Calculated properties

formula  symmetry  experiment  method  result
CuAu-I ordered In0.5Ga0.5As  -  -  hybrid HSE06, at 300 K with vibrations  volume at 300 K with vibrations by HSE06 25.76 Å³ per atom
Mg2Si  Fm-3m  volume = 21.34 Å³/atom (diffraction)  first-order quasi-harmonic phonons in HSE06 (with r²SCAN's k-mesh correction)  volume at 300 K with vibrations by HSE06 21.54 Å³ per atom; share of the positive part of the expansion at 300 K that modes with a negative Grüneisen parameter cancel, by HSE06 0.00 %
Mg2CdO3  Cmc21, #36  -  first-order quasi-harmonic phonons in HSE06 (with r²SCAN's k-mesh correction)  volume at 300 K with vibrations by HSE06 13.22 Å³ per atom; share of the positive part of the expansion at 300 K that modes with a negative Grüneisen parameter cancel, by HSE06 13 %
tantalum mononitride  P-62m, #189  volume = 11.34 Å³/atom (diffraction)  first-order quasi-harmonic phonons in HSE06 (with r²SCAN's k-mesh correction)  volume at 300 K with vibrations by HSE06 11.33 Å³ per atom; share of the positive part of the expansion at 300 K that modes with a negative Grüneisen parameter cancel, by HSE06 0.00 %
LiBC  P63/mmc  -  first-order quasi-harmonic phonons in HSE06 (with r²SCAN's k-mesh correction)  volume at 300 K with vibrations by HSE06 7.68 Å³ per atom; share of the positive part of the expansion at 300 K that modes with a negative Grüneisen parameter cancel, by HSE06 0.00 %
zinc-blende gallium(III) phosphide  F-43m, #216  volume = 20.24 Å³/atom (diffraction), linear thermal expansion coefficient = 5.3 10⁻⁶/K (cubic), linear thermal expansion coefficient = 4.7 10⁻⁶/K (298 K)  first-order quasi-harmonic phonons in HSE06 (with r²SCAN's k-mesh correction)  volume at 300 K with vibrations by HSE06 20.56 Å³ per atom; share of the positive part of the expansion at 300 K that modes with a negative Grüneisen parameter cancel, by HSE06 9 %; thermal expansion along a at 300 K by HSE06 4.9 10⁻⁶/K; thermal expansion along b at 300 K by HSE06 4.9 10⁻⁶/K; thermal expansion along c at 300 K by HSE06 4.9 10⁻⁶/K; lowest thermal expansion in any direction at 300 K by HSE06 4.9 10⁻⁶/K
MgZrO3  R3c  -  first-order quasi-harmonic phonons in HSE06 (with r²SCAN's k-mesh correction)  volume at 300 K with vibrations by HSE06 11.58 Å³ per atom; share of the positive part of the expansion at 300 K that modes with a negative Grüneisen parameter cancel, by HSE06 0.00 %
LaYO2(O2)  Cm, #8  -  first-order quasi-harmonic phonons in HSE06 (with r²SCAN's k-mesh correction)  volume at 300 K with vibrations by HSE06 14.23 Å³ per atom; share of the positive part of the expansion at 300 K that modes with a negative Grüneisen parameter cancel, by HSE06 0.00 %